Relaxed structures from a DFT study of Rh on Si's site in GeSi (F-43m); ordered model, neutral

They can include metastable forms, forms that only their symmetry keeps from distorting, and reference structures, such as a clean host or a free molecule. Many lattices were held, and may come from another functional.

A supercell with the defect (32 Ge, 1 Rh and 31 Si atoms, net moment 1 μB), relaxed in r2SCAN:
64
Lattice="0 11.1066 0 -11.1066 0 0 0 0 11.1066" pbc="T T T"
Ge -11.093 0.013 0.013
Ge -5.553 0 0.001
Ge -8.343 2.763 0.013
Ge -2.776 2.776 0.001
Ge 0.001 5.553 0.001
Ge -8.33 8.329 0.001
Rh -9.718 1.388 1.388
Si -4.164 1.388 1.388
Si -6.946 4.16 1.394
Si -1.383 4.16 1.383
Si -9.718 6.941 1.388
Si -4.164 6.941 1.388
Si -6.946 9.722 1.383
Si -1.383 9.722 1.394
Ge -8.343 0.013 2.763
Ge -2.776 0 2.776
Ge -11.093 2.763 2.764
Ge -5.553 2.776 2.776
Ge -8.33 5.553 2.776
Ge -2.776 5.553 2.779
Ge -5.553 8.33 2.779
Ge 0.001 8.329 2.776
Si -6.946 1.393 4.16
Si -1.383 1.382 4.16
Si -9.712 4.16 4.161
Si -4.164 4.163 4.164
Si -6.942 6.942 4.164
Si -1.387 6.94 4.164
Si -9.723 9.722 4.161
Si -4.165 9.719 4.164
Ge 0.001 0 5.553
Ge -8.33 2.776 5.553
Ge -2.776 2.778 5.553
Ge -5.553 5.553 5.553
Ge -0.001 5.553 5.553
Ge -8.327 8.33 5.553
Ge -2.776 8.33 5.553
Ge -5.553 11.104 5.553
Si -9.718 1.388 6.942
Si -4.164 1.388 6.942
Si -6.942 4.163 6.942
Si -1.387 4.163 6.941
Si -9.718 6.941 6.942
Si -4.164 6.941 6.942
Si -6.942 9.719 6.941
Si -1.387 9.719 6.942
Ge -8.33 0 8.33
Ge -5.553 2.778 8.33
Ge 0.001 2.776 8.33
Ge -8.328 5.553 8.33
Ge -2.776 5.553 8.33
Ge -5.553 8.33 8.33
Ge -0.001 8.33 8.33
Ge -2.776 11.104 8.33
Si -6.946 1.383 9.723
Si -1.383 1.393 9.723
Si -9.723 4.16 9.723
Si -4.165 4.163 9.719
Si -6.942 6.94 9.719
Si -1.387 6.942 9.719
Si -9.712 9.722 9.723
Si -4.164 9.719 9.72
Ge -5.553 5.553 11.105
Ge -2.776 8.33 11.105

A supercell with the defect (108 Ge, 1 Rh and 107 Si atoms, net moment 1 μB), relaxed in r2SCAN:
216
Lattice="0 16.6599 0 -16.6599 0 0 0 0 16.6599" pbc="T T T"
Ge -5.554 0.001 0.001
Ge -8.331 2.778 -0.001
Ge -2.779 2.776 0
Ge -5.553 5.552 0
Ge -13.882 8.329 -0.001
Ge -8.323 8.337 -0.001
Ge -2.773 8.327 0
Ge -11.107 11.107 0
Ge -5.554 11.106 0.001
Ge 0.001 11.106 0.001
Ge -13.884 13.881 0
Ge -8.332 13.886 0
Ge -2.786 13.874 0.004
Ge -16.651 0.009 0.083
Rh -15.229 1.431 1.346
Si -9.721 1.39 1.387
Si -4.165 1.385 1.392
Si -1.363 4.137 1.379
Si -12.477 4.183 1.37
Si -6.942 4.164 1.389
Si -15.27 6.939 1.387
Si -4.157 6.932 1.386
Si -9.707 6.953 1.386
Si -12.496 9.717 1.389
Si -6.94 9.72 1.386
Si -1.389 9.716 1.39
Si -15.275 12.495 1.392
Si -9.728 12.503 1.386
Si -4.171 12.489 1.393
Si -12.523 15.297 1.379
Si -6.944 15.271 1.39
Si -1.404 15.256 1.406
Ge -13.966 0.009 2.768
Ge -8.332 0.002 2.774
Ge -16.651 2.694 2.768
Ge -11.114 2.781 2.766
Ge -5.554 2.775 2.776
Ge -13.878 5.546 2.766
Ge -2.762 5.537 2.777
Ge -8.331 5.554 2.774
Ge -16.658 8.328 2.774
Ge -11.106 8.328 2.774
Ge -5.551 8.325 2.777
Ge -13.885 11.106 2.776
Ge -8.335 11.109 2.777
Ge -2.779 11.102 2.778
Ge -11.123 13.898 2.777
Ge -5.558 13.88 2.778
Ge -0.009 13.872 2.786
Ge -2.787 16.651 2.786
Si -12.523 1.397 4.14
Si -15.263 4.137 4.14
Si -6.944 1.387 4.166
Si -1.404 1.371 4.18
Si -9.723 4.163 4.161
Si -4.163 4.159 4.165
Si -12.497 6.937 4.161
Si -6.943 6.938 4.164
Si -1.385 6.937 4.162
Si -15.273 9.716 4.166
Si -9.721 9.717 4.164
Si -4.166 9.714 4.166
Si -12.501 12.497 4.165
Si -6.946 12.493 4.166
Si -1.395 12.485 4.171
Si -15.289 15.256 4.18
Si -9.723 15.275 4.162
Si -4.174 15.265 4.171
Ge -11.123 0 5.538
Ge 0 5.537 5.538
Ge -5.558 -0.001 5.556
Ge -13.884 2.776 5.556
Ge -8.332 2.777 5.55
Ge -2.786 2.773 5.563
Ge -11.108 5.552 5.55
Ge -5.552 5.552 5.552
Ge -13.883 8.327 5.55
Ge -8.33 8.33 5.552
Ge -2.776 8.325 5.553
Ge -11.108 11.108 5.552
Ge -5.555 11.105 5.553
Ge -0.001 11.102 5.556
Ge -13.887 13.874 5.563
Ge -8.335 13.884 5.553
Ge -2.779 13.881 5.556
Ge -0.009 16.651 5.564
Si -15.275 1.385 6.941
Si -9.728 1.391 6.934
Si -4.171 1.384 6.948
Si -12.495 4.165 6.942
Si -6.942 4.163 6.94
Si -1.388 4.159 6.939
Si -15.269 6.932 6.934
Si -9.719 6.941 6.939
Si -4.165 6.938 6.942
Si -12.497 9.718 6.94
Si -6.943 9.717 6.942
Si -1.389 9.714 6.943
Si -15.276 12.489 6.948
Si -9.721 12.495 6.942
Si -4.167 12.492 6.944
Si -12.501 15.272 6.939
Si -6.946 15.27 6.943
Si -1.395 15.265 6.951
Ge -13.885 0.001 8.331
Ge -8.335 0 8.327
Ge -2.779 -0.001 8.334
Ge -11.107 2.777 8.33
Ge -5.554 2.776 8.33
Ge 0.001 2.775 8.331
Ge -13.883 5.552 8.33
Ge -8.329 5.554 8.327
Ge -2.775 5.552 8.329
Ge -11.106 8.331 8.327
Ge -5.553 8.329 8.329
Ge -0.001 8.325 8.327
Ge -13.884 11.106 8.33
Ge -8.33 11.107 8.329
Ge -2.777 11.105 8.331
Ge -11.108 13.885 8.329
Ge -5.555 13.883 8.331
Ge -0.001 13.88 8.334
Si -12.496 1.388 9.719
Si -6.94 1.391 9.716
Si -1.389 1.387 9.72
Si -15.272 4.164 9.719
Si -9.716 4.165 9.716
Si -4.164 4.163 9.718
Si -12.495 6.944 9.716
Si -6.941 6.941 9.718
Si -1.387 6.938 9.719
Si -15.269 9.72 9.716
Si -9.719 9.718 9.718
Si -4.165 9.717 9.72
Si -12.497 12.496 9.718
Si -6.943 12.495 9.72
Si -1.389 12.493 9.723
Si -15.273 15.271 9.72
Si -9.721 15.272 9.719
Si -4.166 15.27 9.723
Ge -16.658 0.002 11.108
Ge -11.106 0.002 11.108
Ge -5.551 0 11.112
Ge -13.882 2.778 11.107
Ge -8.323 2.778 11.1
Ge -2.773 2.777 11.109
Ge -16.658 5.554 11.108
Ge -11.104 5.556 11.102
Ge -5.55 5.554 11.105
Ge -13.882 8.337 11.1
Ge -8.329 8.331 11.106
Ge -2.775 8.33 11.107
Ge -11.106 11.109 11.105
Ge -5.553 11.107 11.107
Ge -0.001 11.109 11.112
Ge -13.883 13.886 11.109
Ge -8.33 13.885 11.107
Ge -2.776 13.884 11.111
Si -15.27 1.39 12.498
Si -9.707 1.391 12.484
Si -4.157 1.391 12.505
Si -12.491 4.169 12.491
Si -6.939 4.165 12.493
Si -1.384 4.163 12.5
Si -9.718 6.942 12.494
Si -4.162 6.941 12.496
Si -15.269 6.953 12.484
Si -12.495 9.721 12.493
Si -6.941 9.718 12.496
Si -1.387 9.717 12.498
Si -15.269 12.503 12.505
Si -9.719 12.497 12.496
Si -4.165 12.495 12.498
Si -12.497 15.276 12.5
Si -6.943 15.272 12.498
Si -1.385 15.275 12.5
Ge -13.878 0.011 13.891
Ge -8.331 0.002 13.883
Ge -2.762 0 13.899
Ge -16.649 2.781 13.891
Ge -11.088 2.783 13.865
Ge -5.553 2.777 13.884
Ge -13.877 5.572 13.865
Ge -8.325 5.556 13.881
Ge -2.774 5.552 13.885
Ge -16.658 8.328 13.883
Ge -11.104 8.335 13.881
Ge -5.55 8.331 13.883
Ge -13.883 11.107 13.884
Ge -8.329 11.109 13.883
Ge -2.775 11.108 13.885
Ge -11.108 13.886 13.885
Ge -5.552 13.885 13.885
Ge 0 13.898 13.899
Si -12.477 1.407 15.254
Si -6.942 1.388 15.272
Si -1.363 1.397 15.3
Si -15.253 4.183 15.254
Si -9.714 4.169 15.268
Si -4.165 4.165 15.272
Si -12.491 6.946 15.268
Si -6.939 6.944 15.271
Si -1.384 6.937 15.274
Si -15.272 9.717 15.272
Si -9.716 9.721 15.271
Si -4.164 9.718 15.274
Si -12.495 12.494 15.272
Si -6.942 12.496 15.274
Si -1.388 12.497 15.278
Si -15.263 15.297 15.3
Si -9.723 15.276 15.274
Si -4.163 15.272 15.278
Ge -13.847 2.813 16.623
Ge -11.114 0.011 16.655
Ge -16.649 5.546 16.655
Ge -11.088 5.572 16.653

A supercell with the defect (32 Ge, 1 Rh and 31 Si atoms, net moment 1 μB), relaxed in HSE06 with r2SCAN's correction to the forces for the k-mesh:
64
Lattice="0 11.0927 0 -11.0927 0 0 0 0 11.0927" pbc="T T T"
Ge -11.081 0.011 0.018
Ge -8.326 2.767 0.007
Ge -2.773 2.774 -0.001
Ge -8.319 8.32 -0.001
Rh -9.703 1.39 1.383
Si -4.161 1.386 1.387
Si -6.936 4.157 1.391
Si -1.381 4.152 1.38
Si -9.707 6.932 1.387
Si -4.16 6.933 1.388
Si -6.941 9.712 1.38
Si -1.386 9.707 1.396
Ge -8.338 0.012 2.762
Ge -2.775 0 2.773
Ge -11.081 2.755 2.762
Ge -5.546 2.774 2.771
Ge -8.318 5.547 2.771
Ge -2.771 5.544 2.774
Ge -5.548 8.322 2.774
Ge 0 8.318 2.773
Si -6.941 1.394 4.153
Si -1.386 1.377 4.159
Si -9.699 4.152 4.154
Si -4.16 4.157 4.159
Si -6.935 6.933 4.159
Si -1.387 6.929 4.161
Si -9.716 9.707 4.159
Si -4.163 9.705 4.161
Ge -5.548 -0.001 5.544
Ge 0 0 5.548
Ge -8.319 2.774 5.546
Ge -2.772 2.776 5.545
Ge -5.545 5.548 5.545
Ge -0.001 5.544 5.544
Ge -8.317 8.321 5.545
Ge -2.773 8.32 5.546
Si -9.707 1.386 6.934
Si -4.16 1.385 6.933
Si -6.934 4.159 6.933
Si -1.386 4.157 6.933
Si -9.708 6.933 6.933
Si -4.161 6.932 6.934
Si -6.935 9.707 6.933
Si -1.387 9.705 6.936
Ge -8.318 0.002 8.319
Ge -2.771 -0.001 8.321
Ge -11.09 2.774 8.319
Ge -5.544 2.777 8.317
Ge -8.316 5.548 8.317
Ge -2.771 5.548 8.318
Ge -5.545 8.321 8.318
Ge -0.001 8.322 8.321
Si -6.936 1.382 9.709
Si -1.38 1.394 9.714
Si -9.711 4.157 9.709
Si -4.16 4.159 9.707
Si -6.934 6.933 9.707
Si -1.386 6.933 9.708
Si -9.699 9.712 9.714
Si -4.16 9.707 9.708
Ge -5.546 0.002 11.091
Ge -11.09 5.547 11.091
Ge -5.544 5.548 11.089
Ge -2.772 8.32 11.09

A supercell with the defect (32 Ge, 1 Rh and 31 Si atoms, net moment 1 μB), relaxed in PBEsol with r2SCAN's correction to the forces for the k-mesh:
64
Lattice="0 11.1205 0 -11.1205 0 0 0 0 11.1205" pbc="T T T"
Ge -11.097 0.024 0.007
Ge -5.558 0 0
Ge -8.375 2.745 0.035
Ge -2.78 2.78 0
Ge -5.566 5.555 0
Ge 0 5.562 0
Ge -8.341 8.341 0
Rh -9.74 1.381 1.399
Si -4.17 1.389 1.391
Si -6.963 4.158 1.4
Si -1.389 4.169 1.385
Si -4.173 6.948 1.387
Si -9.731 6.95 1.391
Si -6.952 9.732 1.385
Si -1.379 9.741 1.39
Ge -8.347 0.024 2.756
Ge -2.774 0.004 2.777
Ge -11.097 2.774 2.756
Ge -5.558 2.78 2.781
Ge -8.34 5.562 2.781
Ge -2.78 5.564 2.783
Ge -11.117 8.347 2.777
Ge -5.556 8.34 2.783
Si -6.952 1.395 4.169
Si -1.379 1.39 4.159
Si -9.725 4.169 4.169
Si -4.169 4.17 4.171
Si -6.951 6.951 4.171
Si -1.387 6.954 4.167
Si -9.73 9.741 4.159
Si -4.166 9.733 4.167
Ge -11.117 0.004 5.554
Ge -8.341 2.78 5.56
Ge -2.778 2.782 5.558
Ge -5.561 5.56 5.562
Ge -0.003 5.564 5.56
Ge -8.339 8.343 5.558
Ge -2.779 8.341 5.559
Ge -5.557 11.117 5.56
Si -1.391 4.17 6.949
Si -6.951 9.73 6.949
Si -1.387 9.733 6.947
Si -9.731 1.389 6.95
Si -4.173 1.393 6.953
Si -6.953 4.167 6.954
Si -9.728 6.948 6.953
Si -4.17 6.95 6.95
Ge -8.34 0 8.338
Ge -5.566 2.78 8.346
Ge 0 2.78 8.338
Ge -8.34 5.555 8.346
Ge -2.782 5.56 8.341
Ge -5.561 8.339 8.341
Ge -0.003 8.34 8.337
Ge -2.78 11.117 8.337
Si -6.963 1.38 9.743
Si -1.389 1.395 9.732
Si -9.74 4.158 9.743
Si -4.174 4.167 9.733
Si -6.953 6.946 9.733
Si -1.391 6.951 9.731
Si -9.725 9.732 9.732
Si -4.169 9.73 9.731
Ge -2.778 8.342 11.119
